r2SCAN predicts that galena (lead sulfide) has a volume of 26.6 Å³ per atom. As measured, PbS (Fm-3m) has a volume of 26.15 Å³/atom (diffraction).
HSE06 with spin-orbit coupling where it matters, averaged at 300 K, over all directions predicts that Cd7Ga3Sb3S7 (Pmm2) (carriers: holes) has a mean hole mass in HSE06 of 0.23 mₑ.
r2SCAN+U gives CrWO4 (Cmmm) (temperature: 300) a share of the heat-carrying phonons' scattering that is by four-phonon collisions at 300 K by the Boltzmann equation in r2SCAN+U of 2.8 %, a free path beyond which half of the heat is carried at 300 K by the Boltzmann equation in r2SCAN+U of 71.4 nm and a rise in the lattice thermal conductivity in r2SCAN+U at 300 K with one isotope of each element of 1.4 %.
r2SCAN predicts that tetragonal CoAl$_4$Si (I4/mcm, #140) has a volume of 14.7 Å³ per atom.
r2SCAN+D4 predicts that BiAl2Te3 (P-3m1) has a density of 5.59 g/cm³ and an energy above competing phases of 70 meV/atom.
HSE06 predicts that tetragonal ZnGa$_2$HfN$_4$ (I$\bar{4}$2m, #121) has a theoretical band gap of 3.39 eV.
AMSET without the carriers' screening of phonons (r2SCAN's bands fitted to HSE06's, with spin-orbit coupling) gives cubic NbCoSn (F$\bar{4}$3m, #216) (temperature: 300, bands: hse06, carriers: holes, doping: 19) a mobility of holes at 300 K by AMSET of 96 cm²/(V s), a mobility of holes at 300 K by AMSET along the second-best axis of 96 cm²/(V s), a share of polar phonons in the pure crystal's scattering of holes at 300 K of 77 %, a rate at which polar phonons scatter holes in the pure crystal at 300 K of 16.3 per ps, a mobility with 10¹⁹ holes per cm³ at 300 K by AMSET of 70 cm²/(V s) and a conductivity with 10¹⁹ holes per cm³ at 300 K by AMSET of 112 S/cm.
r2SCAN predicts that rhombohedral ordered Mg$_{0.75}$Zn$_{0.25}$TiO$_3$ (R3, #146) has a volume of 10.2 Å³ per atom.
r2SCAN+rVV10 predicts that orthorhombic Ag$_3$PSe$_4$ (Pmn2$_1$, #31) has an energy of formation of -0.14 eV per atom.
r2SCAN+D4 predicts that the (20$\bar{2}$1) face of ω-zirconium (P6/mmm, #191) has a surface energy of 1.91 J/m². Measurements on Zr (α (hcp), P63/mmc) find a mean surface energy of 1.9 J/m².
isotropic Eliashberg theory in r2SCAN predicts that cubic Sc$_2$TcRu (Fm$\bar{3}$m, #225) has a superconducting temperature by isotropic Eliashberg theory of 6.7 K.
r2SCAN+U+rVV10 gives Cu(CO)(PF6) (P213) a net moment of 0.00 μB per atom.